First-principles data

GeSi3 in P-4m2 by GFN1-xTB (tight binding) => shear modulus (Hill average) 42.58 GPa, Young's modulus (Hill average) 108.7 GPa, elastic constant C11 143.9 GPa, elastic constant C12 38.54 GPa, elastic constant C13 60.23 GPa, elastic constant C33 123.1 GPa
Al$_{4}$As$_{2}$PSb in Aem2 by GFN1-xTB (tight binding) => shear modulus (Hill average) 26.88 GPa, Young's modulus (Hill average) 71.51 GPa, highest zone-centre vibration of the computed cell 407.4 cm⁻¹, energy relative to the Pmm2 order -0.388 meV/atom
Si$_{7}$Sn in P$\bar{4}$m2 by PBEsol => shear modulus (Hill average) 52.50 GPa, Young's modulus (Hill average) 129.8 GPa, elastic constant C11 161.2 GPa, elastic constant C12 30.11 GPa, elastic constant C13 54.91 GPa
Pb$_{2}$SSe in P4/mmm by r²SCAN => shear modulus (Hill average) 30.72 GPa, Young's modulus (Hill average) 77.60 GPa, energy relative to the C2/m structure 6.35 meV/atom, Poisson's ratio (Hill average) 0.263, longitudinal speed of sound in a polycrystal 3.509 km/s
zinc-blende GeSi in F$\bar{4}$3m by PBEsol => shear modulus (Hill average) 56.32 GPa, Young's modulus (Hill average) 137.4 GPa, energy relative to the Cm structure 10.40 meV/atom, Vickers hardness (empirical estimate) 8.504 GPa, longitudinal speed of sound in a polycrystal 6.341 km/s
hexagonal ordered InGa0.5Al0.5O3 in P-6m2 by SevenNet-0 (machine-learned potential) => shear modulus (Hill average) 70.17 GPa, Young's modulus (Hill average) 185.5 GPa, elastic constant C11 255.3 GPa, elastic constant C12 139.9 GPa, elastic constant C13 126.9 GPa, elastic constant C33 263.0 GPa
Ti5HfCN5 in P3m1 by GFN1-xTB (tight binding) => shear modulus (Hill average) 112.1 GPa, Young's modulus (Hill average) 288.4 GPa, elastic constant C11 380.7 GPa, elastic constant C12 157.6 GPa, elastic constant C13 144.0 GPa, elastic constant C33 371.5 GPa
HfTaAl3C4 in P-6m2 by PET-OMat-S (machine-learned potential) => shear modulus (Hill average) 141.2 GPa, Young's modulus (Hill average) 342.4 GPa, elastic constant C11 397.5 GPa, elastic constant C12 131.4 GPa, elastic constant C13 103.4 GPa, elastic constant C33 328.8 GPa
face-centered cubic Al by MACE-MPA-0 (machine-learned potential) => shear modulus (Hill average) 27.56 GPa, Young's modulus (Hill average) 74.33 GPa, elastic constant C11 115.0 GPa, elastic constant C12 65.07 GPa, elastic constant C44 29.42 GPa [experiment: shear modulus = 25 GPa (approximate), Young's modulus = 70 GPa (thin rod), C11 = 108.2 GPa (single crystal, 293 K, isothermal), C12 = 62.2 GPa (cubic, single crystal), C44 = 28.5 GPa (fcc)]
SeTe$_{2}$Zn$_{3}$ in P3m1 by PET-OMat-S (machine-learned potential) => shear modulus (Hill average) 21.98 GPa, Young's modulus (Hill average) 56.66 GPa, elastic constant C11 78.98 GPa, elastic constant C12 30.07 GPa, elastic constant C13 24.11 GPa, elastic constant C33 87.99 GPa
Ge$_{2}$O$_{8}$SiSn in C2/c by rigid-ion Morse (force field) => shear modulus (Hill average) 143.7 GPa, Young's modulus (Hill average) 366.3 GPa, highest zone-centre vibration of the computed cell 957.5 cm⁻¹, energy relative to the P-1 order 0.333 meV/atom, Poisson's ratio (Hill average) 0.275, longitudinal speed of sound in a polycrystal 8.800 km/s
Ba$_{2}$O$_{6}$PbSn in P4/mmm by SevenNet-l3i5 (machine-learned potential) => shear modulus (Hill average) 71.58 GPa, Young's modulus (Hill average) 178.0 GPa, elastic constant C11 222.1 GPa, elastic constant C12 62.67 GPa, elastic constant C13 62.95 GPa, elastic constant C33 220.5 GPa
ScTi6Ta in P-6m2 by PET-OMAD-S (machine-learned potential) => shear modulus (Hill average) 36.09 GPa, Young's modulus (Hill average) 97.57 GPa, elastic constant C11 155.3 GPa, elastic constant C12 92.42 GPa, elastic constant C13 73.46 GPa, elastic constant C33 200.4 GPa
Ag$_{4}$CaCdLa$_{2}$ in P4/mmm by MACE-MPA-0 (machine-learned potential) => shear modulus (Hill average) 14.21 GPa, Young's modulus (Hill average) 38.80 GPa, elastic constant C11 70.51 GPa, elastic constant C12 35.14 GPa, elastic constant C13 38.08 GPa, elastic constant C33 67.65 GPa
SeTeZn$_{2}$ in P3m1 by Stillinger-Weber (force field) => shear modulus (Hill average) 30.06 GPa, Young's modulus (Hill average) 79.37 GPa, elastic constant C11 131.6 GPa, elastic constant C12 62.49 GPa, elastic constant C13 45.43 GPa, elastic constant C33 102.7 GPa
Sr in Fm-3m by rev-vdW-DF2 (remark: doubtful: differences from other cells or methods may come from unequal k-meshes, smearings or other settings) => shear modulus (Hill average) 6.83 GPa, Young's modulus (Hill average) 17.13 GPa, elastic constant C11 16.11 GPa, elastic constant C12 9.39 GPa, elastic constant C44 10.93 GPa [experiment: shear modulus = 6.03 GPa, Young's modulus = 15.69 GPa (polycrystal, 298 K), C11 = 14.7 GPa (single crystal, 298 K), C12 = 9.9 GPa (single crystal, 298 K), C44 = 9.9 GPa (from measured phonon spectra)]
HfPtS$_{2}$Se$_{2}$ in Pm by PBE+D3(BJ) => shear modulus (Hill average) 25.01 GPa, Young's modulus (Hill average) 62.54 GPa, Poisson's ratio (Hill average) 0.251, hole mass (harmonic mean over directions) 0.727 m_e
BGaNP in P3m1, under 5 GPa pressure by PET-OMAD-S+D3(BJ) (machine-learned potential) => shear modulus (Hill average) 112.0 GPa, Young's modulus (Hill average) 280.9 GPa, elastic constant C11 350.8 GPa, elastic constant C12 112.6 GPa, elastic constant C13 75.86 GPa, elastic constant C33 488.8 GPa
cubic Ag$_{2}$O by MACE-MPA-0 (machine-learned potential) => shear modulus (Hill average) 3.51 GPa, Young's modulus (Hill average) 10.34 GPa, elastic constant C11 65.05 GPa, elastic constant C12 58.58 GPa, elastic constant C44 3.71 GPa, Poisson's ratio (Hill average) 0.472
Al$_{2}$S$_{3}$ in P$\bar{3}$m1 by LDA => shear modulus (Hill average) 25.14 GPa, Young's modulus (Hill average) 63.90 GPa, elastic constant C11 171.6 GPa, elastic constant C12 48.88 GPa, elastic constant C13 10.18 GPa
Ir$_{2}$MoTa in P4/mmm by MACE-MPA-0 (machine-learned potential) => shear modulus (Hill average) 136.2 GPa, Young's modulus (Hill average) 356.0 GPa, elastic constant C11 531.5 GPa, elastic constant C12 158.2 GPa, elastic constant C13 220.6 GPa, elastic constant C33 504.9 GPa
Co$_{3}$Ge$_{2}$SiTi$_{3}$ in P$\bar{6}$ by MACE-MPA-0 (machine-learned potential) => shear modulus (Hill average) 71.90 GPa, Young's modulus (Hill average) 190.4 GPa, elastic constant C11 252.2 GPa, elastic constant C12 123.6 GPa, elastic constant C13 157.2 GPa, elastic constant C33 249.7 GPa
Mo$_{2}$N$_{3}$W in Cm by PET-MAD-S 1.6 (machine-learned potential) => shear modulus (Hill average) 170.0 GPa, Young's modulus (Hill average) 431.6 GPa, energy relative to the C2/m order with 33% unlike pairs 1.593 meV/atom, Poisson's ratio (Hill average) 0.269, longitudinal speed of sound in a polycrystal 6.820 km/s, transverse speed of sound in a polycrystal 3.832 km/s
BrClNa$_{2}$ in R$\bar{3}$m, in the Ag$_{2}$ClBr lattice by LDA => shear modulus (Hill average) 19.65 GPa, Young's modulus (Hill average) 51.09 GPa, elastic constant C11 67.63 GPa, elastic constant C12 25.64 GPa, elastic constant C13 34.89 GPa
Cl$_{2}$Mn in P4$_{2}$/nmc by PBE+D3(BJ) (remark: not the ground state) => shear modulus (Hill average) 6.44 GPa, Young's modulus (Hill average) 17.21 GPa, elastic constant C11 38.13 GPa, elastic constant C12 10.35 GPa, elastic constant C13 15.13 GPa, elastic constant C33 15.92 GPa
CdHg$_{3}$Te$_{4}$ in P$\bar{4}$3m by PBEsol => shear modulus (Hill average) 14.11 GPa, Young's modulus (Hill average) 38.06 GPa, elastic constant C11 52.59 GPa, elastic constant C12 36.43 GPa, elastic constant C44 20.50 GPa, Poisson's ratio (Hill average) 0.348
Mo$_{3}$Ru$_{4}$W in P$\bar{6}$m2 by MACE-MPA-0 (machine-learned potential) => shear modulus (Hill average) 84.06 GPa, Young's modulus (Hill average) 228.9 GPa, elastic constant C11 379.7 GPa, elastic constant C12 210.1 GPa, elastic constant C13 211.3 GPa, elastic constant C33 470.6 GPa
Li2TiWO6 in P4/m by PET-MAD-S 1.6 (machine-learned potential) => shear modulus (Hill average) 97.48 GPa, Young's modulus (Hill average) 240.9 GPa, elastic constant C11 244.9 GPa, elastic constant C12 102.7 GPa, elastic constant C13 61.28 GPa, elastic constant C33 453.3 GPa
AuBiCuIn in P3m1 by PET-OMat-S (machine-learned potential) => shear modulus (Hill average) 18.08 GPa, Young's modulus (Hill average) 49.92 GPa, elastic constant C11 88.52 GPa, elastic constant C12 66.02 GPa, elastic constant C13 53.47 GPa, elastic constant C33 105.0 GPa
Ga$_{2}$NP in P3m1 by MACE-MPA-0 (machine-learned potential) => shear modulus (Hill average) 44.29 GPa, Young's modulus (Hill average) 112.7 GPa, elastic constant C11 132.3 GPa, elastic constant C12 47.50 GPa, elastic constant C13 51.58 GPa, elastic constant C33 182.6 GPa
Al$_{3}$AsP$_{2}$ in Imm2, in the Ga$_{3}$P$_{2}$As lattice by PBEsol => shear modulus (Hill average) 43.58 GPa, Young's modulus (Hill average) 112.2 GPa, Poisson's ratio (Hill average) 0.287, longitudinal speed of sound in a polycrystal 7.110 km/s, transverse speed of sound in a polycrystal 3.886 km/s
rock-salt SnAs in Fm-3m by PET-OMAD-S (machine-learned potential) => shear modulus (Hill average) 29.37 GPa, Young's modulus (Hill average) 77.20 GPa, elastic constant C11 134.7 GPa, elastic constant C12 36.55 GPa, elastic constant C44 20.56 GPa, Poisson's ratio (Hill average) 0.314